- NiAu2Si (I4/mmm): r2SCAN ΔHf 0.17 eV/atom
- NbTi2SiC4 (P3m1): optB88-vdW near-Fermi-level density of states (DOS, window half-width ≈ 0.2 eV) 0.447 states/eV per atom
- LuScN2 (C2/m): HISS volume per atom 12.3 Å3/atom
- K3La2TbS6 (C2/m): HSE06 calculated energy gap 3.38 eV
- Hf2Au3Li (P4mm), in the Hf2Au3Cu lattice: r2SCAN out-of-plane (c-axis) ρλ product 43.72 10⁻¹⁶ Ω m²
- ordered Ga0.4Al0.6N (R3m), at p = 2 GPa: HSE06 calculated energy gap 4.28 eV; vs measured: Ga0.4Al0.6N (alloy, P63mc): band gap 5.0 eV (film, 10 K, band-edge photoluminescence peak)
- B2AsN (P-4m2): HSE06 calculated energy gap 0.65 eV
- In2ZnGeN4 (I-4): PBEsol (remark: without LO-TO splitting) top zone-centre optical mode 675 cm⁻¹
- CuGeBi (P3m1): PET-OMat-S (machine-learned potential) (remark: without LO-TO splitting) top zone-centre optical mode 202 cm⁻¹
- ordered Na0.5K0.5CdAs (P4mm): r2SCAN crystallographic density Dx 4.676 g/cm^3, average distance from each atom to its closest neighbor 2.955 angstrom, lattice parameter a 4.488 angstrom, cell length c 7.701 angstrom, mean Na-site bond distance (CN = 9) 3.368 angstrom
- ordered Ba1.5Sr0.5CdSb2 (Cm): PBEsol (remark: doubtful) low-frequency dielectric constant 18.9
- Rb2Pb2S3 (C2/m): r2SCAN orientationally averaged electronic relative permittivity εr,∞ 5.711, direction-averaged n(0) 2.390
- NaLiAu2F8 (C2/m), +2.4% biaxial strain in the (001) plane: PBEsol volume per atom 14.9 Å3/atom
- Mo2AlNi (Cmmm): HSE06 calculated energy gap 0.00 eV
- ZrCu5Sb (P4/mmm): PBEsol near-Fermi-level density of states (DOS, window half-width ≈ 0.2 eV) 0.603 states/eV per atom, second-order elastic constant C11 104.0 GPa, second-order elastic constant C12 129.5 GPa, second-order elastic constant C13 98.54 GPa, second-order elastic constant C33 155.9 GPa, second-order elastic constant C44 34.93 GPa
- CaNi3ZnAl (P2/m), uniaxially strained by -1.5% along [100]: PBEsol (remark: without LO-TO splitting) top zone-centre optical mode 382 cm⁻¹
- zinc-blende cadmium telluride, uniaxially strained by +0.5% along [111]: rMS-RPBEl strain energy per atom 0.081 meV/atom, uniaxial stress σ (positive in tension) 0.259 GPa
- Li2TlI3 (P-4m2): PBE0 calculated energy gap 4.33 eV
- Al5P3Sb2 (R3m): PBEsol bulk modulus B0 70 GPa
- Tl3In2Cl2Br3 (Cm), (001)-plane biaxial strain: +2.4%: PBEsol volume per atom 33.8 Å3/atom
- tungsten(VI) dichloride dioxide (Pmc2_1), (100)-plane biaxial strain: -1%: HSE06 calculated minimum direct band gap 3.051 eV; vs measured: unstrained WO2Cl2 (Cc): band gap 2.8 eV (UV-vis diffuse reflectance)
- ScTaP2 (P4/mmm): HSE06 minimum optical phonon frequency ω_min at the Γ point (imaginary modes negative) 104.4 cm⁻¹
- Ir3Si2 (P-3m1): PET-OMAD-S (machine-learned potential) polycrystalline shear modulus in the Voigt-Reuss-Hill approximation 95.96 GPa, modulus of elasticity (Hill average) 254.3 GPa, second-order elastic constant C11 393.7 GPa, second-order elastic constant C12 184.3 GPa, second-order elastic constant C13 192.4 GPa, second-order elastic constant C33 284.4 GPa
- BaAgZn2Ga (Imm2): MACE-MPA-0 (machine-learned potential) (remark: without LO-TO splitting) top zone-centre optical mode 144 cm⁻¹